First-principles data

Within r2SCAN, MoAs2 (space group Cmc21) (-1% biaxial strain in the (001) plane) is found to have a V/N of 17 Å3/atom. Experiment gives unstrained MoAs2 (C2) a volume of 16.77 Å³/atom (diffraction).